C4H6Cl4Cu4N4 (P21/c): calculated and measured properties

Volume
- lab: 13.04 Å³/atom (296 K, diffraction)
- calculated, r2SCAN+rVV10: 12.59 Å³/atom